{"formula": "ordered MgSe0.25Te0.75", "sg": "I-42m", "case": "under biaxial strain of +1.6% in the (001) plane", "xc": "DFT-PBEsol", "atomic volume [Å³/atom]": 32}
{"formula": "ZnInAl", "sg": "P4/nmm", "xc": "DFT (r2SCAN)", "atomic volume [Å³/atom]": 19}
{"formula": "Zn4SSe3", "sg": "I-42m", "xc": "Stillinger-Weber (force field)", "atomic volume [Å³/atom]": 22}
{"formula": "Y3Tl3S3TeSe2", "sg": "Cm", "xc": "hybrid DFT (HSE06)", "atomic volume [Å³/atom]": 29}
{"formula": "KB3S5", "sg": "P1", "xc": "hybrid DFT (HSE06)", "atomic volume [Å³/atom]": 21}
{"formula": "C2BrNO", "sg": "P-1", "xc": "r²SCAN+D3(BJ)", "atomic volume [Å³/atom]": 19}
{"formula": "CuSn2", "sg": "Fm-3m", "xc": "DFT (LDA)", "atomic volume [Å³/atom]": 21}
{"formula": "HfPdGe", "sg": "P63mc", "xc": "DFT (r2SCAN)", "atomic volume [Å³/atom]": 17}
{"formula": "FeCo4", "sg": "I4/m", "xc": "MEAM (force field)", "atomic volume [Å³/atom]": 11}
{"formula": "Pd2InF8", "sg": "C2/m", "xc": "DFT (LDA)", "atomic volume [Å³/atom]": 12}
{"formula": "SrPbSb2O4Cl2", "sg": "Amm2", "xc": "DFT-PBEsol", "atomic volume [Å³/atom]": 18}
{"formula": "Zr2RuHg", "sg": "P4/mmm", "xc": "hybrid DFT (HSE06)", "atomic volume [Å³/atom]": 19}
{"formula": "InAl4As3Bi2", "sg": "Imm2", "xc": "PET-OMAD-S (machine-learned potential)", "atomic volume [Å³/atom]": 27}
{"formula": "Cu2Sc2STe3", "sg": "C2", "case": "+1% biaxial strain in the (100) plane", "xc": "DFT-PBEsol", "atomic volume [Å³/atom]": 22}
{"formula": "MgAuIn", "sg": "F-43m", "xc": "PET-OMAD-S (machine-learned potential)", "atomic volume [Å³/atom]": 22}
{"formula": "A15 V3Pd", "sg": "Pm-3n", "experimental value": "volume 13.96 Å³/atom (diffraction)", "xc": "BEEF-vdW", "atomic volume [Å³/atom]": 14}
{"formula": "VAl", "sg": "P2_1/m", "xc": "DFT-PBEsol", "atomic volume [Å³/atom]": 14}
{"formula": "In2C", "sg": "P6_3/mmc", "xc": "PBEsol+D3(BJ)", "atomic volume [Å³/atom]": 18}
{"formula": "La2Cu2GeZn", "sg": "P-6m2", "xc": "DFT-PBEsol", "atomic volume [Å³/atom]": 21}
{"formula": "Mg3BAsO3", "sg": "P6_3/mmc", "xc": "DFT-PBEsol", "atomic volume [Å³/atom]": 13}
{"formula": "Ag2ZnZrTe4", "sg": "I-4", "xc": "N12", "atomic volume [Å³/atom]": 32}
{"formula": "BeAu2GeO4", "sg": "I-4", "xc": "HISS+SOC", "atomic volume [Å³/atom]": 12}
{"formula": "Be2Zn3Se5", "sg": "R3m", "xc": "DFT (r2SCAN)", "atomic volume [Å³/atom]": 21}
{"formula": "CsBaCl3", "sg": "P4/mbm", "xc": "DFT (r2SCAN)", "atomic volume [Å³/atom]": 40}
{"formula": "Al2SnSe", "sg": "I-42d", "xc": "PET-OMat-S (machine-learned potential)", "atomic volume [Å³/atom]": 28}
{"formula": "Na3AgCl3Br", "sg": "Pm-3m", "xc": "DFT-PBEsol", "atomic volume [Å³/atom]": 22}
{"formula": "Na2CN2", "sg": "C2/m", "xc": "DFT (r2SCAN)", "atomic volume [Å³/atom]": 13}
{"formula": "MgZnSi", "sg": "P-62m", "xc": "DFT-PBEsol", "atomic volume [Å³/atom]": 16}
{"formula": "Ba2ScO3F", "sg": "P4/nmm", "xc": "r²SCAN+SOC", "atomic volume [Å³/atom]": 17}
{"formula": "NaBO2", "sg": "Cmc2_1", "case": "ε_[010] = +1.5%, uniaxial", "experimental value": "unstrained NaBO2 (R-3c): volume 11.08 Å³/atom (diffraction)", "xc": "hybrid DFT (HSE06)", "atomic volume [Å³/atom]": 13}
{"formula": "ZnNS3", "sg": "C2/m", "xc": "r²SCAN+D3(BJ)", "atomic volume [Å³/atom]": 17}
{"formula": "TiAgB", "sg": "Cmcm", "case": "under biaxial strain of +1.2% in the (100) plane", "xc": "TM", "atomic volume [Å³/atom]": 13}